DFT results

formula	space group	case	functional	remark	work function φ [eV]	experiment
Mo1 S4 Ta1	-	neutral tantalum-on-molybdenum antisite in a sheet, 36-atom cell	GGA-PBEsol	-	5.96	-
HfZrSi2	Pmn21	(100) surface, 5.6 Å film	r²SCAN	-	3.77	-
(110)-oriented Mn1 Pt1 Sb1 surface	F-43m, cubic	10.9 Å film	GGA-PBE	-	4.53	-
(001)-oriented Mo1 Si6 Ti2 surface	C222, orthorhombic	19.4 Å film	GGA-PBEsol	-	3.76	-
(110)-oriented Fe2 Ni1 Ru1 surface	P4/mmm, tetragonal	4.2 Å film	GGA-PBE	-	4.73	-
(100)-oriented Co1 P1 W1 surface	Pnma, orthorhombic	8.7 Å film	GGA-PBE	-	4.93	-
1T-TiTe2	-	two-dimensional (2D) nanosheet, 1 layer	LDA	-	4.97	TiTe2 (1T-CdI2 type, P-3m1): work function 5.5 eV ((001) face, very-low-energy electron diffraction)
(010)-oriented Ge1 Pd2 Si1 surface	Pmc2_1, orthorhombic	6.2 Å film	GGA-PBEsol	-	4.36	-
Ni1 Pt1	-	(110)-oriented slab, about 8 Å thick ({100} on the underlying cubic axes), with Sn for the outermost Pt	GGA-PBE	-	4.39	-
(100)-oriented Ga1 Ni2 Sb1 surface	Pmn2_1, orthorhombic	7.3 Å film	GGA-PBE	-	4.51	-
F2 P2 Pt1 Zr1	Pm, monoclinic	two-dimensional (2D) nanosheet, 1 layer	PBE+D3(BJ)	doubtful	4.76	-
Mo1 Re1 S8 W2	Pm, monoclinic	two-dimensional (2D) nanosheet, 1 layer	GGA-PBEsol	-	4.06	-
(10-10)-oriented Pd1 Se1 surface	P6_3/mmc, hexagonal	6.6 Å film	GGA-PBEsol	-	5.25	-
(110)-oriented Co1 Hf1 Si1 surface	F-43m, cubic	8.2 Å film	r2SCAN+rVV10	-	3.82	-
(010)-oriented Ge2 Ti1 Zr1 surface	Amm2, orthorhombic	7.7 Å film	GGA-PBE	-	3.74	-
PdSn	-	(100) film, about 9 Å thick, with Bi for the outermost Sn	PW91	-	4.20	-
(11-20)-oriented Ge1 Li1 Si1 surface	R3m, rhombohedral	9.7 Å film	r2SCAN+D3(BJ)-ATM	-	4.38	-
Au1 Cu1 Sn1	-	(001)-oriented slab, about 13 Å thick, with Sb for the outermost Sn	PW91	-	4.72	-
Pt1 Se2 Te2 Ti1	Pm, monoclinic	two-dimensional (2D) nanosheet, 1 layer	r2SCAN+rVV10	doubtful	5.02	-
(11-20)-oriented C1 S1 Tl2 V1 surface	P-6m2, hexagonal	6.8 Å film	LDA	-	3.72	-
Ta	-	(111)-oriented slab, about 10 Å thick	LDA	-	4.12	-
(110)-oriented B2 RuAl surface	-	4.2 Å film	AM05	-	4.55	-
Ge1 La1 Pt2 Si1	-	(010)-oriented slab, about 11 Å thick ({100} on the underlying tetragonal axes), with Sc for the outermost La	GGA-PBE	-	4.46	-
Ni1 O1	-	(001)-oriented slab, about 10 Å thick	GGA-PBEsol	doubtful	4.70	-
(001)-oriented Ag1 Li2 Sn2 surface	I4_1/amd, tetragonal	19.8 Å film	PBE+D3(BJ)	-	3.90	-
NbTi	Cmmm	(100) surface, 6.4 Å film	GGA-PBEsol	-	3.56	-
(010)-oriented Mo2 W1 surface	C2/m, monoclinic	6.6 Å film	r²SCAN	-	4.79	-
(100)-oriented D022 NbGa3 surface	-	9.4 Å film	GGA-PBEsol	-	4.51	-
Ga2Ta3	P4/mbm	(100) surface, 10.2 Å film	optB88-vdW	-	4.21	-
NiGe	-	(001) film, about 9 Å thick, with Si for the outermost Ge	GGA-PBE	-	4.41	-
(110)-oriented bcc In surface	-	13.2 Å film	GGA-PBE	-	3.79	In (tetragonal, In type, I4/mmm): work function 4.08 eV
(100)-oriented Li2 Sn5 surface	P4/mbm, tetragonal	5.1 Å film	RPBE+D3	-	3.68	-